Calculated properties

## Al2Co (space group P-3m1)
RPBE results
softest optical mode frequency at q = 0 (negative if unstable): 59.94 1/cm

## In6Sb5N (space group P31m, No. 157)
DFT (PBEsol) results
cell volume per atom: 30 A^3/atom

## cubic perovskite CsPbI3, at a pressure of 0.5 GPa
DFT (PBEsol) results
cell volume per atom: 48 A^3/atom
lab value: CsPbI3 (Pnma) at ambient pressure: volume 44.39 Å³/atom (293 K, diffraction)

## TaWSSe3 (space group P3m1, No. 156), (0001) biaxial strain, ε∥ = +2.25%, ε⊥ = 0
PBE+D3(BJ) results
electronic DOS in a window of about ±0.2 eV centered on the Fermi energy: 0.434 states/eV per atom
strain energy per atom: 13.70 meV atom⁻¹
average in-plane stress (tensile positive): 4.920 GPa

## WS2 (space group P6_3/mmc, No. 194), (0001) plane strained biaxially by -2%
DFT (LDA) results
cell volume per atom: 17 A^3/atom
lab value: unstrained WS2 (P63/mmc): volume 17.68 Å³/atom (diffraction)

## ZrCl (space group R-3m)
DFT (LDA) results
DOS at the Fermi level: 0.305 states/eV per atom
mean Fermi velocity ⟨vF⟩: 2.099 10⁵ m/s

## Li2MnCl4 (space group Fmmm, No. 69), (001) plane strained biaxially by +3%
DFT (PBE) results
remark: doubtful
average electron effective mass: 8.75 m0

## SnSSe (space group C2, No. 5), C2 ordering
hybrid DFT (HSE06) results
calculated band gap: 2.5 eV
lab value: SnSSe (alloy, P-3m1): band gap 1.59 eV (nanostructure, diffuse reflectance)

## Ruddlesden-Popper La2CoO4 (space group I4/mmm, No. 139)
DFT (PBEsol) results
mass density: 6.830 g cm⁻³
mean nearest-neighbour distance: 2.175 Å
unit-cell parameter a: 3.908 Å
lattice parameter c: 12.76 Å
mean distance between the cobalt site and the 4 closest atoms: 1.954 Å

## Ba2TiSnO6 (space group P4/mmm, No. 123)
hybrid DFT (HSE06) results
calculated lowest direct bandgap: 3.279 eV

## WIr3O8 (space group R-3), +2.4% biaxial strain in the (0001) plane
PET-OMAD-S (machine-learned potential) results
strain energy per atom: 10.40 meV atom⁻¹
average in-plane stress (tensile positive): 6.611 GPa

## CoCl2, sheet, +1% uniaxial strain along a shortest lattice vector
DFT (r2SCAN) results
calculated band gap: 1.6 eV

## Sn4S5Se3 (space group P3m1, No. 156)
PBE+D3(BJ) results
cell volume per atom: 22 A^3/atom

## Ta2O5 (space group I4/mmm, No. 139), at a pressure of 4 GPa
HSE06@PBE results
calculated band gap: 3.5 eV
lab value: Ta2O5 (phase not stated) at ambient pressure: band gap 3.85 eV (crystalline)

## IrTe2 (space group P-3m1, No. 164)
PBE+D3(BJ) results
unit-cell parameter a: 3.939 Å
lattice parameter c: 5.290 Å
mass density: 10.46 g cm⁻³
mean nearest-neighbour distance: 2.657 Å
lab value: a = 3.93, c = 5.399 Å (300 K, synchrotron powder diffraction), density 10.3 g/cm³ (X-ray density)

## BiSeBr (space group Pnma, No. 62)
DFT (LDA) results
remark: doubtful: it includes the strain energy of another functional's geometry
formation energy: -0.7 eV per atom

## MoS2, sheet, -1.2% biaxial strain in its plane
DFT (LDA) results
average electron effective mass: 0.48 m0

## VS2 (space group Pnnm)
MACE-MPA-0 (machine-learned potential) results
cell volume per atom: 16 A^3/atom

## ZrGe2SiO8 (space group Cmmm, No. 65), (001) plane strained biaxially by +0.8%
DFT (PBEsol) results
remark: without LO-TO splitting
ω_max(Γ): 824 1/cm

## SrGa2H2 (space group P-3m1, No. 164)
DFT (r2SCAN) results
remark: doubtful
mean nearest-neighbour distance: 1.858 Å

## BiMnO3 (space group R3c, No. 161)
rev-vdW-DF2 results
mass density: 8.488 g cm⁻³
mean nearest-neighbour distance: 2.062 Å
unit-cell parameter a: 5.561 Å
lattice parameter c: 13.67 Å
minimum distance from Bi to any other atom: 2.379 Å
lab value: BiMnO3 (perovskite): density 8.43 g/cm³ (from unit-cell volume)

## Pb2ZrSnO6 (space group Amm2, No. 38), (100) biaxial strain, ε∥ = -2.25%, ε⊥ = 0
DFT (PBEsol) results
directional harmonic mean hole mass ⟨1/mh*⟩⁻¹: 0.545 m0
average in-plane stress (tensile positive): -9.070 GPa

## TaNbO5 (space group Pm, No. 6)
DFT (LDA) results
cell volume per atom: 14 A^3/atom

## InAlCO (space group P3m1), -1.2% biaxial strain in the (0001) plane
DFT (PBEsol) results
unit-cell parameter a: 3.378 Å
lattice parameter c: 5.454 Å
mass density: 5.232 g cm⁻³
mean nearest-neighbour distance: 1.988 Å
minimum first-shell coordination distance d_min of Al: 1.918 Å
d_max from Al to its first coordination shell: 1.998 Å